Within rev-vdW-DF2, NaLaLiInCl6 in R3 is found to have an E_form of -2.0 eV atom⁻¹.
TaCuO3 in R-3c was studied in LDA+U (remark: doubtful), where its direction-averaged hole mass m_h (harmonic mean) equals 2.650 mₑ.
Pt2Mo in Immm was studied in OFR2, where its mean atomic volume equals 15 Å³/atom. When Pt2Mo (Immm) is measured, the volume is 14.77 Å³/atom (diffraction).
Within r2SCAN meta-GGA, AlTiSi in Cmcm (at the lattice parameters of TiGaSi) is found to have a mean NN distance of 2.569 Å and an average of the 12 shortest interatomic distances from the Al site of 2.833 Å.